First-principles data

When β-MnO2 (No. 136) (-2.4% (001) biaxial strain) is calculated with MACE-MPA-0 (machine-learned potential), the volume is 9.5 Å³ per atom. In experiments on unstrained MnO2 (P42/mnm), the volume is 9.21 Å³/atom (diffraction).